Computed values

crystal & symmetry & system & theory & remark & result & measured \\
\hline
O6 Pb1 Sr1 Zr2 & P4/mmm, No. 123 & - & r²SCAN+rVV10 & - & electron effective mass 0.82 electron masses & - \\
half-Heusler ScPtSb & F-43m, No. 216 & - & DFT-HSE06 & - & calculated smallest direct gap 1.655 eV & - \\
Cu3 Se4 Ta1 & P-43m, No. 215 & - & DFT-PBE & - & shear modulus (Hill average) 21.26 GPa; Young's modulus (Hill average) 52.46 GPa; elastic constant C11 71.14 GPa; elastic constant C12 13.68 GPa; elastic constant C44 17.35 GPa & - \\
Ag1 Al1 Cl6 K2 & Fm-3m, No. 225 & (001) in-plane biaxial strain of +1.6% & PET-MAD-S 1.6+D3(BJ) (machine-learned potential) & - & energy relative to the unstrained cell 2.445 meV/atom; mean in-plane stress, positive in tension 0.938 GPa & - \\
Ba1 Ca1 Hf2 O6 & Pm, No. 6 & - & DFT-PBEsol & - & mean distance from the Hf site to its 6 nearest neighbours 2.071 Å & - \\
YVCoCu & Amm2 & - & DFT-PBE & - & formation energy 0.08 eV per atom & - \\
TaZr5C4Si2 & P-3m1 & - & DFT (LDA) & - & density 7.215 g/cm³; mean distance to the nearest neighbour 2.349 Å; lattice constant a 3.258 Å; lattice constant c 18.56 Å; mean distance from the Zr site to its first shell of neighbours 2.277 Å & - \\
Ag5 Pd1 Sn2 & Pmm2, No. 25 & - & DFT-PBE & - & volume 18.8 Å³ per atom & - \\
CuGaI4 & I-4 & +2.25% biaxial strain in the (001) plane, other dimensions held & GLLB-SC & - & hole mass (harmonic mean over directions) 0.726 m_e & - \\
PrLiOS & P4/nmm & - & DFT-PBEsol & - & calculated band gap 0.00 eV & - \\
Bi1 N1 Pb3 & Pm-3m, No. 221 & - & WC & - & volume 25.5 Å³ per atom & - \\
C1 N4 Zr5 & C2/m, No. 12 & (001) in-plane biaxial strain of +1% & MACE-MPA-0 (machine-learned potential) & - & energy relative to the unstrained cell 3.845 meV/atom; mean in-plane stress, positive in tension 4.910 GPa & - \\
Al2 In1 O6 Sc1 & R3, No. 146 & -4.5% [0001] uniaxial strain & revTPSS & - & calculated smallest direct gap 3.038 eV & - \\
As3 Cs1 O6 Zn1 & R3, No. 146 & - & r²SCAN+D3(BJ) & - & electron effective mass 0.91 electron masses & - \\
Si1 Sn1 & R-3m, No. 166 & - & PET-OMAD-S (machine-learned potential) & - & volume 26.9 Å³ per atom & - \\
Fe3 Ga1 O6 & R3, No. 146 & (0001) in-plane biaxial strain of -1% & DFT-PBEsol & - & magnetic moment 0.50 μB per atom & - \\
In2GaP3 & Imm2 & +1.6% uniaxial strain along [010], other dimensions held & PET-OMAD-S (machine-learned potential) & - & energy relative to the unstrained cell 2.257 meV/atom; uniaxial stress, positive in tension 1.885 GPa & - \\
Ti2 W1 & I4/mmm, No. 139 & (001) in-plane biaxial strain of +1.5% & DFT-PBEsol & - & calculated band gap 0.00 eV & - \\
cobalt blue (CoAl2O4) & - & -3.6% [110] uniaxial strain & optB88-vdW & - & largest spin moment on one atom 2.526 μB & unstrained CoAl2O4 (spinel, Fd-3m): ordered moment = 1.9 μB (for Co, 3 K, neutron powder diffraction) \\
wurtzite InP & P6_3mc, No. 186 & - & r²SCAN+D3(BJ) & - & volume 25.4 Å³ per atom & InP (F-43m): volume = 25.41 Å³/atom (diffraction) \\
L12 TaCo3 & - & - & DFT-r2SCAN & - & density of states within about 0.2 eV of the Fermi level 0.803 states/eV per atom; mean Fermi velocity 2.911 10⁵ m/s & - \\
Al2 Ga1 N2 P1 & P2_1, No. 4 & - & HSE06@PBE & - & calculated band gap 3.60 eV & - \\
Cl2 Ti1 & P-3m1, No. 164 & - & DFT-HSE06 & doubtful & magnetic moment 0.08 μB per atom & - \\
Al4 Co1 Ni1 Pt2 & Amm2, No. 38 & (001) in-plane biaxial strain of +3% & PET-OMat-S (machine-learned potential) & - & volume 13.8 Å³ per atom & - \\
Br5 Cl1 Ru2 & Amm2, No. 38 & - & DFT-HSE06 & - & calculated band gap 0.00 eV & - \\
Cd5 Hg1 Se3 Te3 & Cm, No. 8 & - & PBEsol0 & - & calculated smallest direct gap 1.349 eV & - \\
BaAl2RuO6 & R32 & - & LAK & - & density of states within about 0.2 eV of the Fermi level 0.090 states/eV per atom & - \\
Al5 As6 Ga1 & Pmm2, No. 25 & (001) in-plane biaxial strain of +3% & DFT-PBE & - & longest distance from As to its first shell of neighbours 2.521 Å; strain normal to the (001) plane -2.878 % & - \\
Ge2 La1 Ru2 & I4/mmm, No. 139 & cell parameters taken from HoRu2Ge2 & PBEsol+U & - & calculated band gap 0.00 eV & - \\
PtSSe & - & sheet & DFT-PBE & - & electron affinity 4.45 eV & - \\
As1 F1 Mo1 & R3m, No. 160 & +1.5% [1-100] uniaxial strain & DFT (LDA) & doubtful & hole mass (harmonic mean over directions) 1.635 m_e & - \\
Tb3Co6Ge2 & Im-3m & - & DFT-PBE & - & formation energy -0.37 eV per atom & - \\